Simulation summary

Formula, Space group, System, Functional, Remark, Computed band gap [eV], observed
MgCd2ZnTe4, Cm, -, HSE06@PBE, -, 1.84, -
ordered Hf₀.₇₅Zr₀.₂₅N, #65, +0.75% (001) biaxial strain, DFT-PBE, -, 0.00, -
Ta3VC4, Cmmm, -, DFT (LDA), -, 0.00, -
CdZn₂O₃, #156, -, WC, doubtful: the gap is so narrow that the bands may be crossed or inverted, 0.02, -
ordered AlSb₀.₅As₀.₅, #115, -, HSE06@PBE, -, 1.45, -
scheelite-type NaO₄I, -, +1.5% (001) biaxial strain, optB88-vdW, -, 1.36, -
S, #152, -, DFT-HSE06, -, 2.97, "S (orthorhombic, Fddd): band gap 2.6 eV"
gamma-Ca₂SiO₄, -, -1% (100) biaxial strain, DFT-PBEsol, -, 4.25, -
W₃O₅Se₄, #38, under 1.5 GPa pressure, rev-vdW-DF2, -, 0.00, -
InI, #63, -, DFT-PBEsol, -, 0.88, -
PtPdSTe, #160, -, r2SCAN+rVV10, -, 0.00, -
TaNbO₅, #12, "C2/m-ordered, unlike-pair fraction 100%", HSE06@PBE, -, 4.54, -
CaMnF₄, #140, +2.4% (001) biaxial strain, PBEsol+U, -, 3.53, -
wurtzite InN, #186, -, PBE0, -, 1.35, band gap 0.7 eV (approximate)
antifluorite K₂Se, #225, constrained to the K₂S lattice, WC, -, 2.38, -
ordered Ca₀.₅Ba₀.₅S, #166, -, DFT-PBE, -, 2.06, -
AuSi4, Ccce, at 10 GPa, r2SCAN+SOC, -, 0.00, -
K₂CO₃, #194, -, HSE06@PBE, -, 5.34, -
ScLaCrGa6, F-43m, -, DFT-PBE, -, 0.00, -
PtNbS2Se2, P3m1, -, vdW-DF-cx, -, 0.00, -
Ti₂Nb₃N₅, #12, -, optB88-vdW, -, 0.00, -
h-BN, P63/mmc, -2.4% uniaxial strain along [0001], non-SCC DFTB+LJ (tight binding), -, 3.29, "unstrained BN (hexagonal, P63/mmc): band gap 6.4 eV (approximate)"
ReVS₂Se₂, #156, under 1.5 GPa pressure, DFT (LDA), -, 0.00, -
K₂PdCl₄, #123, -, rev-vdW-DF2, -, 1.12, "optical gap 1.83 eV (single crystal, 8 K, optical absorption)"